According to PW91, ZnHgS2 (space group Pmn21) has an enthalpy of formation of -0.6 eV atom⁻¹.

At the WC level, rock-salt LiBr shows an atomic volume of 20 Å³/atom. As measured, it has a volume of 20.81 Å³/atom (diffraction).

According to SevenNet-0 (machine-learned potential), the cesium gold oxide CsAuO (space group Cmcm) has an enthalpy of formation of -0.9 eV atom⁻¹.

According to DFT (PBE), the lanthanum tantalum oxide LaTaO4 (space group C2/c) has an enthalpy of formation of -3.3 eV atom⁻¹.